PBE predicts that the Si–O–Si dimer capped by NC– on the left and –SH on the right under +2% applied strain has a ΔE(strain + steric) of 0.35 eV per dimer and an ionisation energy of 6.67 eV.
r²SCAN+rVV10 gives the (111) surface of CsRaPt₄ (space group F4̄3m, no. 216) a surface energy per unit area of 0.9 J/m^2.
r²SCAN predicts that Cs₂KAlO₃ (space group C2/m, no. 12) has an E_f of -2.1 eV/atom.
VASP (PBE) gives C-face 3C-SiC(111) terminated with 2/3 H and 1/3 Cl under −0.5% strain an energy of grafting of 0.308 eV per site.
Our DFT code (PBE) gives Pt/Pd/Au(111) at −2% strain, 300 °C, 100 Pa a minimum exchange energy with the second layer of 0.12 eV, an energy barrier for O + H of 1.30 eV, a barrier for the reaction of OH with atomic hydrogen of 0.45 eV and a log10 of the cleaning time in s of -2.08.
r²SCAN predicts that Tl2Cu9Se6 (space group P21/m) has a calculated bandgap energy of 0.0 eV.
vdW-DF3-opt2 gives GeO (germanium monoxide) (space group P2₁/c, no. 14) a total magnetic moment per atom of 0.0 μB per atom.
r²SCAN predicts that CsBi₂F₇ (space group Cmmm, no. 65) has a total magnetic moment per atom of 0.0 μB per atom.
r²SCAN+rVV10 gives the (103) surface of CsBaAs (space group P4/nmm, no. 129) a surface energy per unit area of 0.4 J/m^2.
r²SCAN gives HoAl3 (space group Pm-3m) an E_f of -0.5 eV/atom.
r²SCAN+rVV10 gives BaAgBi (space group P4/nmm, no. 129) a total magnetic moment per atom of 0.0 μB per atom.
r²SCAN+rVV10 gives Hf₂N₂Po (space group C2/c, no. 15) a cell volume per atom of 19 Å3/atom.
an independent-particle absorption spectrum (r²SCAN, shifted to HSE06's gap) gives NaTeF₅ (sodium pentafluorotellurate(IV)) (space group Cm, no. 8) (gap: HSE06, wavelength: 589, thickness: 500) a calculated absorption onset relative to the band gap of 0.45 eV, an optical constant n at 589 nm of 1.53 and a Δn(589 nm) of 0.105.
r²SCAN predicts that CaDyNi₄ (space group F4̄3m, no. 216) has an E_f of -0.3 eV/atom.
r²SCAN gives Hf2Nb2C3 (space group P4/mmm) a cell volume per atom of 13 Å3/atom.
RPBE predicts that the (112) surface of LaGeSi (space group I41md) has a non-dissociative N₂ adsorption energy with the RPBE functional of -0.11 eV.
HSE06 gives Al–vacancy complex in HfO₂ with the vacancy on an adjacent fourfold site at Δμ(O) = −2 eV a first-electron trap depth of 1.69 eV, a defect relaxation energy for the first captured electron of 1.42 eV and a correlation energy U of the defect center of 0.226 eV.
PET-MAD, on a structure that it relaxed and DFT didn't gives the (100) surface of Re₂RuOs₂ (space group Ama2, no. 40) a H adsorption energy from a machine-learned potential (structure relaxed with the same potential) of -0.64 eV, a N adsorption energy from a machine-learned potential (structure relaxed with the same potential) of -1.37 eV and an adsorption energy of H relative to that of N from a machine-learned potential (structures relaxed with the same potential) of 0.73 eV.
HSE06 predicts that beta-Li3TaO4 (space group C2/c) has a calculated bandgap energy of 6.2 eV. Experimentally, it has a smallest direct gap of 4.85 eV (diffuse reflectance).
HSE06 gives CsAs4O6I (space group P6/mmm) a calculated minimum vertical gap between the valence and conduction bands of 4.09 eV.
r²SCAN predicts that Rb₂Li₃InS₄ (space group Ibam, no. 72) has an E_f of -1.4 eV/atom.
PET-MAD gives the (11-21) surface of LuIrIn (space group P-62m) a MLIP molecular adsorption energy of CH₄ (MLIP-relaxed structures) of -0.37 eV and a MLIP energy of adjacent coadsorbed CH₄ fragments (MLIP-relaxed structures) of -0.11 eV.
optB86b-vdW gives Sn8IF31 (space group P4mm) an E_f of -2.4 eV/atom.
r²SCAN+rVV10 predicts that the (001) surface of LuZrTe (space group P4/nmm, no. 129) has a vacuum work function of 3.1 eV.